Simulation summary

K6O(OH)4 [P63mc] by DFT-r2SCAN => cell volume per atom 16 Å^3/atom
Mg₃Sc₁₀N₁₂ (magnesium scandium nitride) [R3, No. 146] by DFT-r2SCAN => cell volume per atom 12 Å^3/atom
Ti₃NbVO₁₁ (titanium niobium vanadium oxide) [P2₁/m, No. 11] by r2SCAN+rVV10 => cell volume per atom 12 Å^3/atom
La₂S₃ (lanthanum sulfide) [I-42d, No. 122] by DFT-r2SCAN => cell volume per atom 25 Å^3/atom [experiment: La2S3 (Pnma): volume 25.78 Å³/atom (diffraction)]
V5PtZn2 [P-4m2] by DFT-r2SCAN => cell volume per atom 13 Å^3/atom
NaHg [Pm-3m] by DFT-r2SCAN => cell volume per atom 25 Å^3/atom [experiment: NaHg (Cmcm): volume 25.26 Å³/atom (diffraction)]
AgMg₁₉Ge₂₀N₄₀ [P1, No. 1] by DFT-r2SCAN => cell volume per atom 12 Å^3/atom
Au₂Nb₄N₃ (gold niobium nitride) [R-3m, No. 166] by DFT-r2SCAN => cell volume per atom 13 Å^3/atom
Mg₆ScHf₅N₁₂ (magnesium scandium hafnium nitride) [P2/m, No. 10] by DFT (LDA) => cell volume per atom 11 Å^3/atom
Zr₄SnB₂N₂ [Pmmn, No. 59] by DFT-r2SCAN => cell volume per atom 14 Å^3/atom
AuVO4 [P21/m] by r2SCAN+rVV10 => cell volume per atom 14 Å^3/atom
Cs2Na2SnSi11As10P2 [Pm] by DFT-r2SCAN => cell volume per atom 28 Å^3/atom
Ni-Ag-Zn-In compound Ni₈Ag₅ZnIn₁₆ [P3m1, No. 156] by DFT-r2SCAN => cell volume per atom 19 Å^3/atom
chalcopyrite BeSiN2 [I-42d] by DFT-r2SCAN => cell volume per atom 8 Å^3/atom [experiment: BeSiN2 (Pna21): volume 8.36 Å³/atom (diffraction)]
Zr₄Pb₂C₃ (zirconium lead carbide) [P-3m1, No. 164] by r2SCAN+rVV10 => cell volume per atom 17 Å^3/atom
K₄MgSi₂Se₂ [P-42m, No. 111] by r2SCAN+rVV10 => cell volume per atom 30 Å^3/atom
Sc-Au-In compound ScAu₂In [Cmcm, No. 63] by DFT-r2SCAN => cell volume per atom 20 Å^3/atom [experiment: ScAu2In (Fm-3m): volume 18.73 Å³/atom (diffraction)]
SrNi₂Co₂O₈ (strontium nickel cobalt oxide) [P-1, No. 2], spin polarisation off by r2SCAN+U => cell volume per atom 12 Å^3/atom
In-Ga-Sn compound InGaSn₂ [I-42d, No. 122] by r2SCAN+rVV10 => cell volume per atom 25 Å^3/atom
Os2TaSi [Fm-3m] by DFT-r2SCAN => cell volume per atom 14 Å^3/atom
Rb₂Zn₂O₃ (rubidium zinc oxide) [P2₁/c, No. 14] by DFT-HSE06 => cell volume per atom 16 Å^3/atom
VS [P2/m] by DFT-r2SCAN => cell volume per atom 18 Å^3/atom [experiment: VS (P63/mmc): volume 14.21 Å³/atom (diffraction)]
Ir-Cu-Al compound IrCuAl₂ [Fm-3m, No. 225] by r2SCAN+rVV10 => cell volume per atom 13 Å^3/atom
Ag7MnTiV7O8F32 [P1] by DFT-r2SCAN => cell volume per atom 13 Å^3/atom
Y₃ScO₆ (yttrium scandium oxide) [Ia-3, No. 206] by DFT-r2SCAN => cell volume per atom 14 Å^3/atom
Li₂MgSiTe₂Se₂ [Pc, No. 7] by r2SCAN+rVV10 => cell volume per atom 26 Å^3/atom
Mg₆IrV₁₁O₃₆ (magnesium iridium vanadium oxide) [Cm, No. 8], spin polarisation off by DFT-r2SCAN => cell volume per atom 11 Å^3/atom
Li₆Zn₃N₄ (lithium zinc nitride) [P-3m1, No. 164] by DFT-r2SCAN => cell volume per atom 10 Å^3/atom
TaS₂ (tantalum sulfide) [P6₃/mmc, No. 194] by DFT-r2SCAN => cell volume per atom 21 Å^3/atom [experiment: volume 19.18 Å³/atom (diffraction)]
Na2Mo3Se4 [P-1] by r2SCANh => cell volume per atom 21 Å^3/atom
Be₉Al₂₂Si₉As₄₀ [P2, No. 3] by DFT-HSE06 => cell volume per atom 21 Å^3/atom
V₆CN [Pnn2, No. 34] by DFT-r2SCAN => cell volume per atom 12 Å^3/atom